First-principles data

Formula  Symmetry  Case  Functional  Volume [Å³/atom]  experiment
K2InAlS4  I-4  -  r2SCAN  26.9  -
KSr3SiCl3  Pm-3m, #221  -  r2SCAN+rVV10  30.0  -
Li4H3  P-3m1  -  r2SCAN+rVV10  9.7  -
LuScPd2  Fm-3m  -  PBEsol  18.5  -
KCrF3  I4/mcm, #140  -  r2SCAN+rVV10  14.3  volume = 14.69 Å³/atom (diffraction)
PtAg  P4/mmm, #123  -  r2SCAN  16.2  -
YAu2Al  P6_3/mmc, #194  -  PBE  20.4  -
Ba8Pt  I4/mmm, #139  -  r2SCAN  59.8  -
Ba2AlH7  C2/c  -  r2SCAN+rVV10  13.8  volume = 14.09 Å³/atom (diffraction)
Mg2Au  Pnma, #62  -  r2SCAN  19.0  volume = 19.01 Å³/atom (diffraction)
RbInH4  I4_1/a, #88  -  r2SCAN+rVV10  17.9  -
Sc3CdN  Pm-3m  -  PBEsol  17.2  -
Tl2Sn2S3  C2/c, #15  -  r2SCAN  28.7  -
YPt5P  P4/mmm, #123  -  PBEsol  16.0  -
LaAuAl4Ge2  R-3m, #166  -  r2SCAN  20.8  -
BaBiPo2Te  P2_1/m, #11  without spin polarization  r2SCAN+rVV10  37.8  -